When CdMgS2 (space group R3m, no. 160) (+0.5% (0001) biaxial strain) is calculated with DFT (PBE), the a is 4.136 Å, the c lattice constant is 20.03 Å, the density ρ is 3.373 g/cm^3, the mean nearest-neighbour distance is 2.495 Å, the shortest Cd–neighbor distance in the first coordination shell is 2.556 Å and the maximum first-shell Cd–neighbour separation r_max is 2.569 Å.

We ran CHGNet 0.3.0 (machine-learned potential) on CuPt (space group P4/mmm, no. 123) (P = 6 GPa) and found that its atomic volume is 13.5 Å³/atom.

We ran MACE-MPA-0 (machine-learned potential) on TaC (space group P6_3/mmc, no. 194) (remark: without LO-TO splitting) and found that its highest Γ-point phonon frequency is 524 cm^-1.

In the lab, Li2SrSnS4 (I-42m) at ambient pressure shows a band gap of 3.1 eV (powder, optical absorption edge). We ran r2SCAN meta-GGA on Li2SrSnS4 (space group I-42m, no. 121) (P = 2 GPa) and found that its calculated lowest direct band-gap energy E_dir is 2.995 eV.

We ran DFT (PBEsol) on Ca2ScNbO6 (space group I4/m, no. 87) (remark: doubtful) and found that its directional harmonic mean hole mass ⟨1/m_h*⟩⁻¹ is 0.794 m0.

When Co3GeSi2 (space group Cmmm, no. 65) (-1% (010) biaxial strain) is calculated with DFT (PBEsol), the net magnetic moment μ is 0.23 μB/atom.

When a sheet of As2S3 (+2% uniaxial strain in its plane, at right angles to a shortest lattice vector) is calculated with DFT (PBEsol), the CBM depth below vacuum is 3.44 eV.

In the lab, unstrained NbFe6Ge6 (P6/mmm) shows an ordered moment of 2.05 μB (for Fe, 2 K, powder neutron diffraction). We ran DFT (PBE) on NbFe6Ge6 (space group P6/mmm) (+1.5% shear strain between [1-100] and [0001]) and found that its density of states within about 0.4 eV of the Fermi energy is 0.866 states/eV per atom, its near-E_F spin polarization is -23.74 %, its largest atomic spin magnetic moment is 1.988 μB, its strain energy per atom is 0.684 meV per atom and its shear stress σ_s is 1.073 GPa.

When WSeO6 (space group P4mm, no. 99) is calculated with PET-OMAD-S (machine-learned potential), the Voigt–Reuss–Hill shear modulus is 66.32 GPa, the Hill-averaged Young's modulus is 163.6 GPa, the C11 is 329.7 GPa, the C12 is 134.8 GPa, the C13 is 62.63 GPa and the C33 is 65.98 GPa.

When ScSnGeSbSe5 (space group P3m1, no. 156) (-1% (0001) biaxial strain) is calculated with DFT-LDA (remark: doubtful: it includes the strain energy of another functional's geometry), the strain energy per atom is -8.787 meV per atom.

We ran DFT (PBE) on CdZnS2 (space group P-4m2, no. 115) (remark: doubtful: it includes the strain energy of another functional's geometry) and found that its formation energy from the elements is -0.72 eV per atom.

We ran rev-vdW-DF2 on SnZr2Te6 (space group P-3m1, no. 164) and found that its density ρ is 6.392 g/cm^3, its mean nearest-neighbour distance is 2.927 Å, its a is 4.003 Å, its c lattice constant is 19.97 Å and its mean bond length between the Zr site and its 6 nearest neighbours is 2.916 Å.

Measurements on InP (P63mc) find a band gap of 1.42 eV (nanostructure, 300 K, photoluminescence). We ran r²SCAN0 on WZ InP and found that its calculated lowest direct band-gap energy E_dir is 2.233 eV.

We ran SevenNet-0 (machine-learned potential) on CoNiAl2 (space group P4/mmm, no. 123) (-2.4% (110) biaxial strain) and found that its atomic volume is 11.7 Å³/atom.

When Ni3Sn2Bi2 (space group C2/m, no. 12) (+1.5% (001) biaxial strain) is calculated with r2SCAN meta-GGA, the density of states within about 0.2 eV of the Fermi energy is 0.443 states/eV per atom, the strain energy per atom is 3.562 meV per atom and the average in-plane stress (tensile positive) is 1.967 GPa.

Experiment gives Fe3Sn (P63/mmc) a volume of 13.98 Å³/atom (diffraction). When Fe3Sn (space group Fm-3m, no. 225) (AFM, alternating (110) planes) is calculated with DFT (PBEsol), the atomic volume is 13.0 Å³/atom.

We ran DFT (PBEsol) on Mg2Zn2TeSe3 (space group R3m, no. 160) and found that its minimum optical phonon frequency ω_min at the Γ point (imaginary modes negative) is 31.79 cm^-1.

When zinc-blende SiGe (space group F-43m, no. 216) (-2.25% (001) biaxial strain) is calculated with DFT (PBEsol), the calculated lowest direct band-gap energy E_dir is 1.746 eV.

In experiments on unstrained TiO2 (Pbca), the volume is 10.72 Å³/atom (diffraction). We ran MACE-MPA-0 (machine-learned potential) on brookite (TiO2) (+1.2% (001) biaxial strain) and found that its atomic volume is 11.2 Å³/atom.

When TaMo3S5Se3 (space group P3m1, no. 156) (+1% (0001) biaxial strain) is calculated with rev-vdW-DF2, the net magnetic moment μ is 0.03 μB/atom.

We ran DFT-LDA on KCuZrS3 (space group Cmcm, no. 63) (+1% (100) biaxial strain) and found that its atomic volume is 20.1 Å³/atom.

When V2WMoS8 (space group P-6m2) is calculated with rev-vdW-DF2, the a is 3.165 Å, the c lattice constant is 24.18 Å, the density ρ is 5.053 g/cm^3, the mean nearest-neighbour distance is 2.381 Å, the shortest V–neighbor distance in the first coordination shell is 2.351 Å and the maximum first-shell V–neighbour separation r_max is 2.353 Å.

When K6V2O7 (space group P2_1/c, no. 14) is calculated with PBE+U, the formation energy from the elements is -2.12 eV per atom.

Experimentally, LaCo5 (P6/mmm) has a saturation moment per atom of 1.18 μB (CaCu5 type, 4.2 K). When CaCu5-type LaCo5 (space group P6/mmm) is calculated with rVV10, the net magnetic moment μ is 1.10 μB/atom.

We ran SCAN on Pb5C3Ge2 (space group P3m1, no. 156) and found that its formation energy from the elements is 1.10 eV per atom.

When Ga4Sb3P (space group P-43m) is calculated with DFT (PBE), the density ρ is 5.088 g/cm^3, the mean nearest-neighbour distance is 2.544 Å, the a is 6.040 Å and the mean bond length between the Ga site and its 4 nearest neighbours is 2.618 Å.

As measured, NiSi2 (Fm-3m) has a density of 4.8 g/cm³ (300 K) and a = 5.406 Å (cubic). When CaF2-type NiSi2 is calculated with DFT (PBE), the density ρ is 4.731 g/cm^3, the mean nearest-neighbour distance is 2.357 Å, the a is 5.443 Å and the mean bond length between the Ni site and its 8 nearest neighbours is 2.357 Å.

We ran Stillinger-Weber (force field) on Zn2SSe (space group P3m1, no. 156) (under uniaxial strain of +0.75% in the [11-20] direction) (remark: without LO-TO splitting) and found that its highest Γ-point phonon frequency is 445 cm^-1.

When WMoO6 (space group P4cc, no. 103) is calculated with DFT (PBEsol), the minimum optical phonon frequency ω_min at the Γ point (imaginary modes negative) is -188.9 cm^-1.

When Sb5Al3P4As4 (space group P1, no. 1) is calculated with RPBE, the calculated lowest direct band-gap energy E_dir is 0.258 eV.

When AgIn (space group P-6m2, no. 187) (+2% (11-20) biaxial strain) is calculated with LDA (VWN), the density of states within about 0.2 eV of the Fermi energy is 0.280 states/eV per atom and the mean Fermi velocity ⟨v_F⟩ is 11.79 10⁵ m/s.

When BiSbSe3 (space group R3m, no. 160) is calculated with r²SCAN+D3(BJ), the atomic volume is 28.0 Å³/atom.